DFT results

* La2NiGa [Amm2]: DFT-PBEsol energy of formation -0.40 eV/atom
* LaGa2 [Fd-3m]: PET-OMat-S (machine-learned potential) energy of formation -0.60 eV/atom; vs measured: LaGa2 (P6/mmm): formation enthalpy = -207.6 kJ/mol, or -0.7172 eV/atom (298 K, direct synthesis calorimetry)